{"compound": "Sb2S3", "space_group": "R-3c", "method": "PBEsol", "average volume per atom [A^3/atom]": 26.0, "observed": "Sb2S3 (Pnma): volume = 24.37 Å³/atom (diffraction)"}